When ScRhCuMg [F-43m] is calculated with r2SCAN, the volume is 16 Å³ per atom.
We ran LDA on In4BAs4Sb [R3m] and found that its volume is 26 Å³ per atom.
When CaMgGe [P4/nmm] is calculated with MACE-MPA-0 (machine-learned potential), the volume is 24 Å³ per atom.
When PtSSe [C2/m] is calculated with vdW-DF-cx, the volume is 21 Å³ per atom.
When LaIr$_{3}$Pt$_{2}$ [P6/mmm, no. 191] is calculated with MS-PBEl, the volume is 18 Å³ per atom.
We ran HSE06 on anti-K2NiF4-type Ca$_{4}$Bi$_{2}$O and found that its volume is 27 Å³ per atom.
We ran PBEsol on Rb$_{3}$TeF [Pm$\bar{3}$m, no. 221] (+1% equibiaxial strain in (001)) and found that its volume is 33 Å³ per atom.
We ran HSE06 on MgZrCo$_{4}$ [F$\bar{4}$3m, no. 216] and found that its volume is 14 Å³ per atom.
We ran r2SCAN on C$_{3}$Si$_{5}$ [I$\bar{4}$2m, no. 121] and found that its volume is 12 Å³ per atom.
When GeSi5 [I-4m2] is calculated with vdW-DF3-opt2, the volume is 21 Å³ per atom.
We ran vdW-DF3-opt1 on TaMoVCrC$_{2}$ [P4mm, no. 99] and found that its volume is 11 Å³ per atom.
In the lab, LiTaO3 (R3c) shows a volume of 10.57 Å³/atom (293 K, diffraction). We ran LDA on LiTaO3 [Pm-3m] and found that its volume is 12 Å³ per atom.
We ran PBEsol on NaInSTe [Cc, no. 9] and found that its volume is 31 Å³ per atom.
We ran r2SCAN on KTlCu$_{2}$Br$_{4}$ [I222, no. 23] and found that its volume is 31 Å³ per atom.
In experiments on ZnSiO3 (C2/c), the volume is 11.05 Å³/atom (diffraction). When ZnSiO$_{3}$ [Amm2, no. 38] is calculated with HSE06, the volume is 13 Å³ per atom.
Experiment gives NbAs (I41md) a volume of 17.39 Å³/atom (diffraction). We ran LAK on NbAs [R3m] and found that its volume is 19 Å³ per atom.
We ran r2SCAN on Ta$_{6}$NiPt$_{3}$ [Amm2, no. 38] (+0.75% equibiaxial strain in (100)) and found that its volume is 17 Å³ per atom.
We ran vdW-DF3-opt2 on In2GaAsSb2 [P-4m2] (at 8 GPa) and found that its volume is 27 Å³ per atom.
Experimentally, BaZrO3 (Pm-3m) has a volume of 14.73 Å³/atom (diffraction). We ran HSE06 on BaZrO$_{3}$ [P6$_{3}$/mmc, no. 194] and found that its volume is 15 Å³ per atom.
We ran rev-vdW-DF2 on BS [R3m, no. 160] and found that its volume is 14 Å³ per atom.
When ordered Hf$_{0.75}$Zr$_{0.25}$O$_{2}$ [P$\bar{4}$3m, no. 215] is calculated with LDA, the volume is 11 Å³ per atom.
When MgGaAlSeS$_{2}$Te [P1, no. 1] (-0.8% equibiaxial strain in (001)) is calculated with r2SCAN+SOC, the volume is 25 Å³ per atom.
Measurements on V2B3 (Cmcm) find a volume of 8.41 Å³/atom (diffraction). When V$_{2}$B$_{3}$ [Cmcm, no. 63] is calculated with HSE06, the volume is 8 Å³ per atom.
We ran r2SCAN on MoIrPt [I4mm, no. 107] and found that its volume is 15 Å³ per atom.
When NaAlSe2 (C2/c) is measured, the volume is 24.88 Å³/atom (diffraction). We ran r2SCAN-L on NaAlSe$_{2}$ [R3m, no. 160] and found that its volume is 21 Å³ per atom.
We ran PET-MAD-S 1.6 (machine-learned potential) on Sn$_{2}$GePb$_{2}$ [R$\bar{3}$m, no. 166] and found that its volume is 35 Å³ per atom.
We ran SevenNet-0 (machine-learned potential) on FePtRhGe [F-43m] and found that its volume is 15 Å³ per atom.
When TiWNbC$_{3}$ [P3m1, no. 156] is calculated with SevenNet-l3i5 (machine-learned potential), the volume is 11 Å³ per atom.
We ran r2SCAN+D3(BJ) on ZrPtSSe$_{3}$ [P3m1, no. 156] and found that its volume is 23 Å³ per atom.
We ran AM05 on GaAl$_{2}$P$_{3}$ [P3m1, no. 156] (-2.4% uniaxial deformation along [0001]) and found that its volume is 20 Å³ per atom.
When TiRu$_{3}$ [Pm$\bar{3}$m, no. 221] is calculated with PBEsol, the volume is 14 Å³ per atom.
We ran HSE06+D3(BJ) on PN2F5 [P1] (at 3 GPa) and found that its volume is 13 Å³ per atom.